Simulation summary

Task: estimate the PBEsol result for Nb2BSb (P6_3/mmc) (cell parameters taken from Nb2BAs).
Answer: phonon-limited resistivity at 300 K 22.4 μΩ cm

Task: estimate the r2SCAN result for Zr4N3 (Cmmm).
Answer: energy of formation -1.71 eV/atom

Task: estimate the HISS result for Rb2HgF6 (Fm-3m).
Answer: volume 18.8 Å³/atom

Task: estimate the PBEsol result for PtLi2In (P4/mmm).
Answer: resistivity times mean free path, ρλ (mean over directions) 10.10 10⁻¹⁶ Ω m², resistivity times mean free path, ρλ (in the basal plane) 9.534 10⁻¹⁶ Ω m², resistivity times mean free path, ρλ (along c) 11.44 10⁻¹⁶ Ω m², Poisson's ratio (Hill average) 0.298, longitudinal speed of sound in a polycrystal 3.580 km/s and transverse speed of sound in a polycrystal 1.921 km/s

Q: What does GAM give for Sc2Se3 (C2/c) (remark: doubtful: it includes the strain energy of another functional's geometry)?
A: The energy of formation is -1.18 eV/atom.

Task: estimate the AM05 result for BaLa2SnO6 (R3) (-3% uniaxial strain along [0001]).
Answer: computed band gap 3.30 eV

Q: What does HSE06+D3(BJ) give for Te5Se3O18 (R3)?
A: The computed band gap is 3.53 eV.

Q: What does GFN1-xTB (tight binding) give for WMo2S5Te (P3m1) (remark: doubtful: it relaxed to a cell whose proportions differ from the given one's by over 8%)?
A: The hole mass (harmonic mean over directions) is 0.607 m_e, the shear modulus (Hill average) is 40.77 GPa, the Young's modulus (Hill average) is 102.1 GPa, the elastic constant C11 is 187.1 GPa and the elastic constant C12 is 30.49 GPa.

Task: estimate the HSE06 result for Pb2TiNbO6 (P4/mmm) (+2% biaxial (001) strain at constant perpendicular cell length).
Answer: computed band gap 0.00 eV

Task: estimate the r2SCAN result for KLi2P (R-3m).
Answer: hole mass (harmonic mean over directions) 0.494 m_e

Task: estimate the SevenNet-l3i5 (machine-learned potential) result for TiWTaC3 (P3m1).
Answer: volume 10.7 Å³/atom

Q: What does HSE06+BSE give for Al2O3 (Cmc21) (+2% biaxial strain in the (001) plane)?
A: The binding energy of the lowest direct exciton is 0.934 eV, the energy of the lowest bright exciton is 4.898 eV and the refractive index at 589 nm with excitons is 1.651.
In experiments on unstrained Al2O3 (R-3c), the exciton binding is 0.13 eV (from a model of the critical points, by vacuum ultraviolet spectroscopy). In experiments on unstrained Al2O3 (ruby, R-3c), the refractive index is 1.77 (ruby).